Formula & Space group & System & Method & Remark & Result & expt. \\
\hline
K$_{2}$PbSiTe$_{4}$(010) slab & C2/m & 4.2 Å film & WC & doubtful: it includes the strain energy of another functional's geometry & γ$_{surf}$ 0.10 J m-2 & - \\
WMoAl$_{10}$ intermetallic & P312 & neutral Al-site vacancy (site 2 of 5), 36-atom cell & DFT-r2SCAN & - & DOS within ~0.4 eV of E$_{F}$ 0.250 states/eV per atom & - \\
yttrium scandium nitride (YScN$_{2}$) & P4/mmm & (110)-oriented surface, 11.7 Å film & HSE03 & - & theoretical direct gap E$_{g}$,dir 0.783 eV & - \\
α-SnSe & Pnma & sheet, 4 layers & HSE06@PBE & - & IP 4.64 eV & SnSe (orthorhombic (GeS-type, Pnma)): ionisation energy = 4.92 eV ((100) face, XPS secondary cut-off) \\
AgCuAl$_{2}$ intermetallic & P4mm & (110)-oriented surface, 7.9 Å film & DFT (LDA) & - & theoretical energy gap 0.00 eV & - \\
chromium titanium zirconium nitride (CrTi$_{2}$ZrN$_{4}$) & P1 & Ru replacing Ti (site 2 of 2), 1 in 8 & DFT-PBEsol & - & substitution energy 4.57 eV & - \\
sodium yttrium fluoride(11-20) slab & R-3m & 7.7 Å film & DFT (LDA) & - & γ$_{surf}$ 0.65 J m-2 & - \\
TaMo2 & Fmmm & - & WC & - & theoretical energy gap 0.00 eV & - \\
barium scandium oxide (Ba$_{3}$Sc$_{2}$O$_{6}$) & I4/mmm & (101)-oriented surface, 8.1 Å film & DFT-PBEsol & - & mean nearest-neighbour (NN) spacing 2.174 Å; distance between the top and bottom atomic planes of the slab 7.556 Å; shortest interatomic contact 1.931 Å & - \\
β-iron tetraphosphide(001) slab & C2/c & 13.7 Å film & SevenNet-0 (machine-learned potential) & - & γ$_{surf}$ 0.38 J m-2 & - \\
Al2AsBi & R3m & (11-20) surface, 8.4 Å film & revPBE & - & IP 4.61 eV & - \\
niobium diarsenide & C2/m & neutral B at an interstitial site, 36-atom cell, Nb-rich & DFT-PBE & doubtful & defect formation enthalpy ΔH$_{f}$ 2.33 eV & - \\
Zn$_{2}$SSe(11-20) slab & R3m & 3.9 Å film & HSE06@PBE & - & CBM depth below vacuum 2.97 eV & - \\
2H-molybdenum ditelluride & P6$_{3}$/mmc & isolated sheet, 2 layers & HSE06@PBE & - & theoretical direct gap E$_{g}$,dir 1.510 eV & MoTe2 (P63/mmc): smallest direct gap = 1.06 eV (roughly, as the A exciton's energy, at an unstated temperature, by spectroscopic ellipsometry, on exfoliated multilayer flakes) \\
MgZnO2 & P3m1 & - & MACE-MPA-0 (machine-learned potential) & - & average volume per atom 12.3 Å3/atom & - \\
Ti$_{6}$BSi$_{2}$ & P-62m & - & DFT (LDA) & - & theoretical energy gap 0.00 eV & - \\